First-principles data

tetragonal Al2CuCo (P4/mmm), +1.5% [001] uniaxial strain by MACE-MPA-0 (machine-learned potential) => E_strain 0.761 meV per atom, uniaxial stress (+ tensile, − compressive) 1.273 GPa
monoclinic AlGa4As5 (Cm) by DFT-PBE => a 13.51 Å, lattice constant b 4.079 Å, lattice parameter c 9.975 Å, D_calc 4.726 g/cm^3, average nearest-neighbour interatomic distance 2.491 Å, lattice angle β of the conventional cell 119.6 degrees
LuTaO4 (P2/c), +0.75% uniaxial strain along [100] by DFT-PBE (remark: doubtful: this method may have relaxed the cell to another structure than the given one) => a 5.044 Å, lattice constant b 5.728 Å, lattice parameter c 5.236 Å, D_calc 9.237 g/cm^3, average nearest-neighbour interatomic distance 1.984 Å, shortest bond length from O to its first coordination sphere 1.903 Å [lab value: LuTaO4 (M'-type fergusonite, P2/a, P2/c): a = 5.237, b = 5.424, c = 5.058 Å (ceramic, P2/a setting, powder XRD, on the paper's own axes); unstrained LuTaO4 (phase not stated): density 9.75 g/cm³]
HfZrGeSiO8 (I-4), -1.6% biaxial strain in the (001) plane by HSE06@PBE => calculated energy gap 6.27 eV